CdTiSi2O7 (C2, monoclinic) by DFT-PBE -> volume per atom 12 Å³/atom
α′-Ag3In (Pm-3m), at 5 GPa by DFT-PBE -> theoretical band gap Eg 0.0 eV
wurtz-stannite Li2CdSnS4, +3% biaxial strain parallel to (010) by SevenNet-0 (machine-learned potential) -> volume per atom 24 Å³/atom; vs observed: unstrained Li2CdSnS4 (Pmn21): volume 22.48 Å³/atom (296 K, diffraction)
SnPtSe4 (C2/m, monoclinic), (100)-plane biaxial strain: +2.4%, cell clamped out of plane by PBE+D3(BJ) -> mean NN distance 2.583 Å, min. Se–1NN distance 2.537 Å, maximum distance from Se to its first-shell neighbors 2.754 Å
SnSe2 (I-42d) by RPBE (remark: doubtful) -> harmonic mean of the directional hole effective masses 0.607 m_0
cubic CaSnO3 by rev-vdW-DF2 (remark: doubtful) -> harmonic mean of the directional hole effective masses 1.052 m_0
V2NbTa2C5 (Cm, monoclinic) by DFT-PBE -> DOS within ~0.2 eV of EF 0.368 states/eV per atom
Ga4SnO8 (C2/m, monoclinic), +1.5% biaxial strain parallel to (100) by DFT-PBE -> a 12.21 Å, unit-cell edge length b 3.185 Å, lattice parameter c 9.872 Å, theoretical density 5.491 g cm⁻³, mean NN distance 1.924 Å, min. O–1NN distance 1.867 Å
V3Mn3Sn2 (Pm) by DFT (LDA) -> theoretical band gap Eg 0.0 eV
PdPtGe (Pm) by rSCAN -> DOS within ~0.2 eV of EF 0.224 states/eV per atom
ordered ZnS0.75Se0.25 (Pm, monoclinic) by DFT-PBEsol -> theoretical band gap Eg 1.8 eV
ordered Cd0.5Hg0.5Te (Cm, monoclinic) by DFT-PBE (remark: doubtful: it includes the strain energy of another functional's geometry) -> energy relative to the Cm ordering with 39% unlike pairs -0.716 meV/atom